Computed values

## Zr4C2O (space group C2/m, No. 12)
r2SCAN results
bulk modulus B: 175 GPa

## Ba16Zr3Ti12WO48 (space group R3m)
r2SCAN results
shear modulus: 86 GPa
E-modulus: 213 GPa

## Cu2Al2SeS3 (space group C2, No. 5), element: Cu
HSE06 results
average binding energy of interstitial Cu: -0.94 eV
volume increase of the Cu-filled structure relative to the unfilled host: 12.6 %
computed Eg (Cu-filled): 1.94 eV

## Y3TaN4 (space group Cmmm, No. 65)
PBEsol results
volume: 12.9 Å³/atom

## Ga2Se5 (space group Cc, No. 9)
optB86b-vdW results
net magnetization: 0.00 Bohr magnetons per atom

## CaGe2O5 (space group Pbam, No. 55)
r2SCAN results
computed VBM–CBM gap: 3.77 eV

## Mg2Ge3O8 (space group C2/m, No. 12)
G0W0 with the Bethe-Salpeter equation (from r2SCAN) results
energy of the lowest-lying direct excitonic state at the G₀W₀+BSE level: 6.16 eV
computed binding energy of the exciton associated with the optical gap: 0.46 eV

## Fe3Co7 (space group C2/m, No. 12)
r2SCAN results
minimum anti-site pair energy: -0.04 eV

## PbMg7Sc16O32 (space group P-43m, No. 215)
r2SCAN results
average sound velocity vm: 4.77 km/s
fastest elastic wave speed in any crystal direction: 8.27 km/s
minimum sound velocity over all directions: 3.77 km/s
polycrystalline acoustic impedance: 31.1 MRayl
Cahill's glass limit of the phonon thermal conductivity at 300 K: 1.33 W/(m K)

## Sc16RuAl47 (space group I4/mmm, No. 139), (100) slab
r2SCAN results
γ_surf: 1.55 J/m²

## La2Mo2O7 (space group Pnnm, No. 58)
r2SCAN+U results
density: 6.56 g/cc
ΔE vs. competing phases: 67 meV/atom

## zinc-blende mercury(II) telluride
r2SCAN+rVV10 results
volume: 34.8 Å³/atom
experiment: volume = 33.85 Å³/atom (diffraction)